Computed values

## InGaSe₂ [P3m1, #156], 2D slab, 4 layers
optB86b-vdW results
remark: doubtful
electron affinity χ: 5.18 eV

## PdNiGe₂ [Pmn2₁, #31]
r2SCAN meta-GGA results
lattice parameter a: 3.523 Å
lattice parameter b: 5.553 Å
lattice parameter c: 6.056 Å
crystal density: 8.700 g/cm³
average nearest-neighbour interatomic distance: 2.413 Å
minimum interatomic distance: 2.402 Å

## R8 elemental silicon(101̄1), 19.8 Å film, hydrogen-capped
DFT (PBEsol) results
IP: 4.12 eV

## Pb₃SeTe₂(110) [I4/mmm, #139], 12.7 Å film
LAK results
remark: doubtful: it includes the strain energy of another functional's geometry
surface energy per unit area: 0.13 J/m²

## AlVSe₂Te₂ [Pm, #6], 2D slab, 2 layers
DFT-LDA results
DOS within ~0.2 eV of E_F: 0.530 states/eV per atom
maximum local spin moment: 0.634 μB

## Mo₂SSe₃ [P1̄, #2], neutral molybdenum self-interstitial, 24-atom cell, from the pure elements
MACE-MPA-0 (machine-learned potential) results
remark: doubtful: it includes the strain energy of another functional's geometry
formation energy: 3.81 eV

## GaAl₅P₃As₃ [P3m1, #156], neutral aluminum vacancy (site 2 of 5), 48-atom cell
DFT (PBEsol) results
remark: doubtful: the moment doesn't fit the electron count, so bands are partly filled on this k-mesh
total spin moment m_s of the cell: 1.165 μB
maximum local spin moment: 0.161 μB

## In₃Ga₂AlP₆ [P3m1, #156]
DFT (PBEsol) results
E_form: -0.30 eV atom⁻¹

## TiPN₃ [Amm2, #38], vanadium substituting for titanium, 1 in 6
r2SCAN meta-GGA results
lattice parameter a: 2.806 Å
lattice parameter b: 5.308 Å
lattice parameter c: 8.494 Å
avg. dopant–NN distance (5 neighbors): 1.941 Å
ΔV_atom/V_atom: -0.556 %

## SnGeS₄, 2D slab
PBE+D3(BJ) results
computed widest DOS gap near the Fermi level E_F: 1.031 eV
computed HOMO-LUMO gap: 1.031 eV

## tetracobalt nitride (Co₄N) [Pm3̄m, #221]
DFT (PBE) results
lattice parameter a: 3.721 Å
crystal density: 8.049 g/cm³
average nearest-neighbour interatomic distance: 2.015 Å
average bond length from Co to its 2 closest atoms: 2.053 Å
expt.: a = 3.738 Å

## Fe₃Ni₂ [C2/m, #12]
WC results
magnetic moment per atom: 1.82 Bohr magnetons per atom
expt.: Fe0.6Ni0.4 (alloy, Fm-3m): saturation moment per atom = 1.8 μB (experimental value quoted from Swartzendruber et al.)

## AgAl₃(112̄0) [P6̄m2, #187], 4.3 Å film
DFT (PBEsol) results
surface energy per unit area: 1.08 J/m²

## half-Heusler ScNiSb [F-43m], Pb substituting for Sb, 1 in 8
DFT (PBE) results
ΔE_sub: 1.50 eV

## NbWS₃Se [P3m1, #156], neutral antisite niobium on the selenium sublattice, under +2% of biaxial strain in the (0001) plane, 24-atom cell
PBE+D3(BJ) results
mean outward NN displacement Δr around the defect: -0.053 Å
maximum host-atom displacement: 0.164 Å

## TiTaCN [R3m], neutral C interstitial, 28-atom cell
AM05 results
DOS within ~0.4 eV of E_F: 0.339 states/eV per atom

## lautite (CuAsS), (001) face, 8.2 Å film
DFT (PBE) results
surface energy per unit area: 0.90 J/m²

## magnesium titanium trioxide (MgTiO₃) [C2/m, #12]
DFT (PBE) results
V/N: 10.7 Å3/atom
expt.: MgTiO3 (R-3): volume = 10.25 Å³/atom (diffraction)

## orthorhombic perovskite barium metatitanate, vanadium substituting for titanium, 1 in 6
DFT (PBEsol) results
total spin moment m_s of the cell: 1 μB
maximum local spin moment: 0.534 μB

## TiPtSe₃Te, 2D slab
r2SCAN meta-GGA results
remark: doubtful
DOS within ~0.4 eV of E_F: 0.194 states/eV per atom

## PdAu₂(001) [I4/mmm, #139], 5.9 Å film
DFT-LDA results
surface energy per unit area: 1.49 J/m²

## GeSi₂C₂Sn [P3m1, #156], boron substituting for carbon (next to 3 Si and 1 Sn), 1 in 8
DFT (PBEsol) results
remark: doubtful
ΔE_sub: -1.42 eV

## InGaP₂(112̄0) [P3m1, #156], 4.0 Å film
DFT (PBEsol) results
computed bandgap: 1.85 eV
expt.: bulk Ga0.5In0.5P (alloy, F-43m): band gap = 1.85 eV (direct)

## TiSiO4 [P2]
DFT-LDA results
remark: doubtful
hole eff. mass (directional harmonic avg.): 2.663 mₑ